According to PET-OMAD-S (machine-learned potential), Ir6SnPb5 (space group R32) has a volume of 20.5 Å³/atom.
At the LDA level, Hf2Se6Zr (space group R-3) shows a volume of 23.3 Å³/atom.
According to HSE, Cu4RhSc (space group F-43m) has a volume of 13.5 Å³/atom.
At the PET-OMat-S (machine-learned potential) level, HP-Bi2O3 (space group P31c) (+1.6% biaxial strain in the (0001) plane) shows a volume of 17.3 Å³/atom. Experimentally, unstrained Bi2O3 (P-421c) has a volume of 16.91 Å³/atom (diffraction).
According to r²SCAN, GeMoTi (space group Pmmn) has a volume of 15.9 Å³/atom.
At the PET-OMAD-S (machine-learned potential) level, face-centered cubic strontium shows a volume of 52.0 Å³/atom. Experimentally, it has a volume of 56.32 Å³/atom (diffraction).
At the HSE level, GaSbSn (space group P-3m1) (+3% uniaxial strain along [1-100]) shows a volume of 31.9 Å³/atom.
According to HSE, Hg2MgTe3 (space group P3m1) has a volume of 34.8 Å³/atom.